[OFR2] MnRu3Ga2 (P-3m1, no. 164): magnetic moment = 0.40 μB/atom
[DFT (PBEsol)] W2RuPt (Pmmm, no. 47): Poisson's ratio (Hill average) = 0.283, longitudinal speed of sound in a polycrystal = 5.396 km/s, transverse speed of sound in a polycrystal = 2.969 km/s, elastic Debye temperature = 401.3 K
[hybrid DFT (HSE06)] B1 AlN: lattice constant a = 4.030 Å, density = 4.159 g/cm³, mean distance to the nearest neighbour = 2.015 Å [measured: a = 4.045 Å (powder); AlN (P63mc): density 3.255 g/cm³]
[hybrid DFT (HSE06)] YZnAsO (R-3m, no. 166): calculated smallest direct gap = 1.558 eV [measured: YZnAsO (P4/nmm): band gap 1.9 eV (optical)]
[MN12-L] W2TaSi2C5 (P3m1, no. 156): density of states within about 0.2 eV of the Fermi level = 0.272 states/eV per atom
[DFT (PBEsol)] V2Al (I4/mmm, no. 139): elastic Debye temperature = 598.3 K
[vdW-DF2] Ge2Si3 (Cm): calculated smallest direct gap = 0.767 eV
[PBEsol+SOC] Pb2GeSi7 (R3m, no. 160) (remark: doubtful: it includes the strain energy of another functional's geometry): formation energy = 0.27 eV/atom
[DFT (r2SCAN)] Y2ScInN4 (Cmmm, no. 65), at 8 GPa: lowest optical phonon at the zone centre (negative if imaginary) = 105.8 cm⁻¹
[DFT (PBEsol)] Pb2VO4 (I4/mmm, no. 139): lowest optical phonon at the zone centre (negative if imaginary) = -44.77 cm⁻¹
[MACE-MPA-0 (machine-learned potential)] NbNiCuAl (F-43m): lowest optical phonon at the zone centre (negative if imaginary) = 128.2 cm⁻¹
[DFT (PBEsol)] BaIrGe (P4/nmm, no. 129), +1.5% biaxial strain in the (001) plane: volume = 26.4 Å³/atom
[DFT (r2SCAN)] LiSnAs (R-3m), -3% biaxial strain in the (10-10) plane, other dimensions held: energy relative to the unstrained cell = 13.25 meV/atom, mean in-plane stress, positive in tension = -3.430 GPa
[DFT (LDA)] V4NbB4 (I4/m, no. 87) (remark: doubtful: it includes the strain energy of another functional's geometry): formation energy = -0.32 eV/atom
[DFT (PBEsol)] Ga5AlN2P4 (P3m1, no. 156), +1.6% biaxial strain in the (11-20) plane (remark: without LO-TO splitting): highest zone-center phonon = 602 cm-1
[DFT (LDA)] LN-type ZnSnO3, +1.5% uniaxial strain along [1-100]: energy relative to the unstrained cell = 1.710 meV/atom, uniaxial stress, positive in tension = 3.439 GPa
[DFT (PBEsol)] PdSi2 (Fm-3m, no. 225), on the lattice of NiSi2: lowest optical phonon at the zone centre (negative if imaginary) = 361.9 cm⁻¹
[hybrid DFT (HSE06)] LiNbO3 (P4mm, no. 99): calculated smallest direct gap = 4.150 eV [measured: LiNbO3 (R3c): smallest direct gap 4.12 eV (optical absorption)]
[DFT (LDA)] CoInO4 (P2_1/c, no. 14): density of states within about 0.4 eV of the Fermi level = 0.600 states/eV per atom, spin polarisation near the Fermi level = -48.73 %, largest spin moment on one atom = 0.976 μB
[HISS+SOC] SnCdSe2 (P63mc), on the lattice of SnZnSe2: calculated smallest direct gap = 1.976 eV
[DFT (r2SCAN)] CuHg2BS4 (I-4, no. 82), +1.5% uniaxial strain along [100]: lattice constant c = 10.12 Å, density = 6.500 g/cm³, mean distance to the nearest neighbour = 2.148 Å, shortest distance from S to its first shell of neighbours = 1.943 Å, longest distance from S to its first shell of neighbours = 1.946 Å, mean transverse strain = -0.596 %
[CAM-B3LYP] K2CdTe2 (Ibam, no. 72): calculated smallest direct gap = 5.066 eV
[SevenNet-0 (machine-learned potential)] SnGeO4 (Cmmm, no. 65): formation energy = -1.64 eV/atom
[DFT (r2SCAN)] Sr2Au (Fm-3m, no. 225): density = 5.560 g/cm³, mean distance to the nearest neighbour = 3.305 Å, lattice constant a = 7.633 Å, mean distance from the Au site to its 8 nearest neighbours = 3.305 Å
[vdW-DF2] HfNi2Si2 (I4/mmm, no. 139): formation energy = -0.49 eV/atom
[rVV10] Ni4BiP3Te4 (P3m1, no. 156): bulk modulus = 46 GPa
[DFT (PBEsol)] HfFe5 (F-43m, no. 216), +3.6% uniaxial strain along [110]: magnetic moment = 1.70 μB/atom
[DFT (PBEsol)] Sr2PbS3 (P-3m1, no. 164): lowest optical phonon at the zone centre (negative if imaginary) = 49.83 cm⁻¹, lattice thermal conductivity across the c axis at 300 K = 2.317 W/(m K)
[AM05] MgGeSb2 (I-42d): formation energy = -0.03 eV/atom
[PET-OMat-S (machine-learned potential)] BeO (Pm-3n, no. 223), at 10 GPa (remark: without LO-TO splitting): highest zone-center phonon = 1072 cm-1 [measured: BeO (bromellite, P63mc) at ambient pressure: highest zone-centre phonon 1097 cm⁻¹ (Raman)]
[HSEsol] Ti2Pt2NiCuAl2 (P-4m2), -3% uniaxial strain along [001]: calculated band gap = 0.00 eV
[OFR2] CsRbAuF6 (Cm) (remark: doubtful: it includes the strain energy of another functional's geometry): formation energy = -1.87 eV/atom